Computed values

crystal & symmetry & case & theory & remark & highest phonon wavenumber at q = 0 (without LO–TO splitting) [cm-1] & measured \\
\hline
Cu2InGaO4 & P-3m1 & +1.6% biaxial strain in the (10-10) plane & PET-OMat-S (machine-learned potential) & without LO-TO splitting & 656 & - \\
In2AlBAs4 & Cm & - & PET-OMAD-S (machine-learned potential) & without LO-TO splitting & 524 & - \\
LaN & P63mc & on the lattice of AcN & DFT-r2SCAN & without LO-TO splitting & 392 & - \\
MgGeN2 & P3m1 & +6.75% shear strain between [1-100] and [0001] & DFT-PBEsol & without LO-TO splitting & 816 & - \\
AlS (aluminum sulfide) & P6$_{3}$mc & same cell size and shape as GaS & PBE+D3(BJ) & without LO-TO splitting & 494 & - \\
TiNbN$_{2}$ (titanium niobium nitride) & P2/m & - & PET-OMat-S (machine-learned potential) & without LO-TO splitting & 572 & - \\
Pb$_{2}$TiHfO$_{6}$ (lead titanium hafnium oxide) & Amm2 & - & DFT-PBEsol & without LO-TO splitting & 792 & - \\
intermetallic PtFeCo$_{3}$Ni$_{3}$ & P4mm & - & PET-OMat-S (machine-learned potential) & without LO-TO splitting & 258 & - \\
Ag$_{3}$PS$_{3}$ & R3c & - & PET-OMat-S (machine-learned potential) & without LO-TO splitting & 415 & - \\
rhombohedral LaAlO3 & R-3c & at 12 GPa & DFT-PBEsol & without LO-TO splitting & 823 & - \\
rock-salt NaBr & Fm-3m & - & PET-OMat-S (machine-learned potential) & without LO-TO splitting & 122 & NaBr (Fm-3m): highest zone-centre phonon = 135 cm⁻¹ (film, far-infrared transmission) \\
ordered Hg$_{0.25}$Zn$_{0.75}$S & Pm & - & PET-OMAD-S (machine-learned potential) & without LO-TO splitting & 338 & - \\
SiC & P3m1 & +2.4% biaxial strain in the (10-10) plane & DFT-PBEsol & without LO-TO splitting & 875 & unstrained SiC (3-layer polytype, F-43m): highest zone-centre phonon = 795 cm⁻¹ (Raman) \\
SrAl$_{2}$ZrO$_{6}$ (strontium aluminum zirconium oxide) & R32 & - & MACE-MPA-0 (machine-learned potential) & without LO-TO splitting & 766 & - \\
spinel Co$_{3}$O$_{4}$ & - & biaxially strained by +3% in the (001) plane & DFT-PBE & doubtful; without LO-TO splitting & 590 & unstrained Co3O4 (spinel, Fd-3m): highest zone-centre phonon = 691 cm⁻¹ (312 K, A1g, Raman-active modes only) \\
intermetallic Sc$_{2}$MgTl & Fm$\bar{3}$m & same cell size and shape as Li$_{2}$MgTl & DFT-PBEsol & without LO-TO splitting & 307 & - \\
Hg$_{6}$S$_{5}$Se & P3m1 & - & Stillinger-Weber (force field) & without LO-TO splitting & 347 & - \\
intermetallic Ag$_{3}$Zn & Pm$\bar{3}$m & same cell size and shape as Pt$_{3}$Zn & PET-OMat-S (machine-learned potential) & without LO-TO splitting & 215 & - \\
MgCd$_{2}$Te$_{3}$ (magnesium cadmium telluride) & P3m1 & biaxially strained by +1% in the (0001) plane & DFT-PBEsol & without LO-TO splitting & 253 & - \\
Sr$_{3}$HfTi$_{2}$O$_{9}$ (strontium hafnium titanium oxide) & P$\bar{3}$m1 & - & DFT-PBEsol & without LO-TO splitting & 856 & - \\
YScN$_{2}$ (yttrium scandium nitride) & P4/mmm & - & PET-OMat-S (machine-learned potential) & without LO-TO splitting & 507 & - \\
GaBAsSb & R3m & - & DFT (LDA) & without LO-TO splitting & 726 & - \\
ordered GaAs$_{0.75}$P$_{0.25}$ & Pmm2 & - & DFT-PBEsol & without LO-TO splitting & 348 & - \\
ZnSnN$_{2}$ (zinc tin nitride) & P3m1 & - & PET-OMat-S (machine-learned potential) & without LO-TO splitting & 594 & - \\
In$_{6}$PAs$_{5}$ & P3m1 & biaxially strained by +1.2% in the (0001) plane & DFT-PBEsol & without LO-TO splitting & 304 & - \\
Al$_{4}$P$_{2}$AsSb & Cm & - & DFT-PBEsol & without LO-TO splitting & 415 & - \\
ZrSiC2 & R3m & - & DFT-r2SCAN & without LO-TO splitting & 777 & - \\
CdZn3S3Se & Pm & - & PET-MAD-S 1.6 (machine-learned potential) & without LO-TO splitting & 328 & - \\
w-BN & - & - & DFT-PBE & without LO-TO splitting & 1112 & BN (hexagonal layered (h-BN), P63/mmc): highest zone-centre phonon = 1365 cm⁻¹ (powder, Raman spectroscopy) \\
Al$_{3}$Te$_{4}$ (aluminum telluride) & Fd$\bar{3}$m & - & DFT-r2SCAN & without LO-TO splitting & 310 & - \\
VMgO$_{2}$S & P4/mmm & - & MACE-MPA-0 (machine-learned potential) & without LO-TO splitting & 528 & - \\
Si$_{2}$N$_{2}$O & Cmc2$_{1}$ & at p = 4 GPa & DFT (LDA) & without LO-TO splitting & 1055 & - \\